## Hf3TaAl2C2 [P-3m1]
PET-MAD-S 1.6 (machine-learned potential) results
average volume per atom: 15.8 Å³ per atom

## Hf₅Pt₄Au [P4/mmm]
HSE12s results
calculated band gap Eg: 0.00 eV

## YNi₂Pb [P6₃/mmc]
PET-OMat-S (machine-learned potential) results
bulk modulus B0: 99 GPa

## Cd₄Hg₃S₆Se [R3m]
PET-OMat-S+D3(BJ) (machine-learned potential) results
average volume per atom: 26.0 Å³ per atom

## C₄H₄FN₃O [P2₁/c]
HSE06+D3 results
calculated band gap Eg: 4.19 eV

## Hg₃GeO₄ [P1]
r2SCAN+D3(BJ) results
effective mass of electrons: 0.58 mₑ

## Sb₂GaP₃ [Immm]
hybrid DFT (HSE06) results
electronic DOS in a window of about ±0.2 eV centered on the Fermi energy: 0.325 states/eV per atom

## Pb₆CdSnS₈ [P2/m]
HSEsol results
calculated direct band gap: 0.434 eV

## NaFeF₃ (sodium iron trifluoride) [Cmcm], -2% uniaxial strain parallel to [010]
DFT-PBEsol results
electronic DOS in a window of about ±0.2 eV centered on the Fermi energy: 0.674 states/eV per atom
spin polarisation near the Fermi level: -100 %
largest single-site spin moment (m_max): 3.645 μB
strain energy: 1.097 meV atom⁻¹
uniaxial stress (tension positive): -1.163 GPa
expt.: NaFeF3 (Pnma): ordered moment = 4.25 μB (for Fe, at 2 K, by neutron diffraction, on a powder)

## Mo₂RhNi [P4/mmm]
OFR2 results
average volume per atom: 13.6 Å³ per atom

## TaNb₂Mn₃ [I4/mmm]
DFT (r2SCAN) results
formation energy per atom: -0.04 eV per atom

## C₈H₁₈N₂S₄ [C2/m]
r2SCAN+D3(BJ) results
average volume per atom: 10.7 Å³ per atom

## Ta₆Pt₇ [R3̄m]
HISS results
electronic DOS in a window of about ±0.4 eV centered on the Fermi energy: 0.575 states/eV per atom

## In3Y4Fe2 [P2/m]
hybrid DFT (HSE06) results
calculated band gap Eg: 0.00 eV

## TiCoSi [Pnma], -0.8% biaxial strain in the (001) plane
SevenNet-l3i5 (machine-learned potential) results
average volume per atom: 12.9 Å³ per atom

## orthorhombic copper zinc silicon sulfide, uniaxially strained by +1.5% along [001], zero transverse strain
hybrid DFT (HSE06) results
average nearest-neighbor distance ⟨dNN⟩: 2.213 Å
smallest first-neighbour distance of zinc: 2.342 Å
longest Zn bond length in the first coordination shell: 2.393 Å

## SrB₂PbS₆ [R3̄]
MACE-MPA-0 (machine-learned potential) results
lowest zone-center optical phonon frequency (negative if imaginary): -30.11 cm-1

## Bi₄Sn₃O₁₂ [I4/mmm]
r2SCAN+D3(BJ) results
average volume per atom: 13.6 Å³ per atom

## Ti₂Nb₂Cu₃ [P3m1]
DFT-PBEsol results
average volume per atom: 14.4 Å³ per atom

## VCr₇ [I4/mmm], under an applied pressure of 6 GPa
HISS results
electronic DOS in a window of about ±0.2 eV centered on the Fermi energy: 0.403 states/eV per atom

## ZrCdMg2 [P4/mmm]
DFT-PBEsol results
second-order elastic constant C13: 50.89 GPa
second-order elastic constant C33: 93.57 GPa
second-order elastic constant C44: 54.88 GPa
Voigt-Reuss-Hill Poisson ratio ν_VRH: 0.310

## CdS (cadmium sulfide) [R3m]
r2SCAN+SOC results
effective mass of electrons: 0.16 mₑ
expt.: CdS (P63mc): electron mass = 0.2 m_e (at Γ)

## Ti₄TaSi₅ [P4/mmm]
DFT (r2SCAN) results
average volume per atom: 14.6 Å³ per atom

## Sc2Ti2BiSb [I4mm]
DFT (LDA) results
average volume per atom: 20.4 Å³ per atom